Calculated properties

hexagonal La2O2S (P-3m1) by SevenNet-l3i5 (machine-learned potential) => mean atomic volume 20.0 Å³/atom [experimental value: volume = 19.70 Å³/atom (diffraction)]
manganese diboride (MnB$_2$) (P6/mmm) by DFT (PBE) (remark: not the ground state) => mean atomic volume 7.5 Å³/atom [experimental value: volume = 7.93 Å³/atom (diffraction)]
TaWMo (Fmm2) by PET-OMAD-S (machine-learned potential) => mean atomic volume 16.1 Å³/atom
Sn$_2$SiGeO$_8$ (Pm) by DFT (PBE) => mean atomic volume 11.0 Å³/atom
Sn3SiGe4 (Fmm2) by SevenNet-l3i5 (machine-learned potential) => mean atomic volume 27.2 Å³/atom
WNbS$_4$ (Pm) by rev-vdW-DF2 => mean atomic volume 18.4 Å³/atom
In$_3$AlAg$_4$Te$_8$ (C2) by r2SCAN meta-GGA => mean atomic volume 33.2 Å³/atom
HfZrO$_4$ (I-4m2) by MACE-MPA-0 (machine-learned potential) => mean atomic volume 14.6 Å³/atom
Sc$_2$Li$_2$TeSe$_3$ (R3m) by DFT (PBEsol) => mean atomic volume 27.2 Å³/atom
AlGaO$_3$ (R32) by DFT (PBEsol) => mean atomic volume 9.1 Å³/atom
barium titanate (BaTiO$_3$) (Pm-3m) by r2SCAN meta-GGA => mean atomic volume 12.8 Å³/atom [experimental value: volume = 12.86 Å³/atom (diffraction)]
NiHfGeSi (Pmn2$_1$) by PET-OMat-S (machine-learned potential) => mean atomic volume 15.5 Å³/atom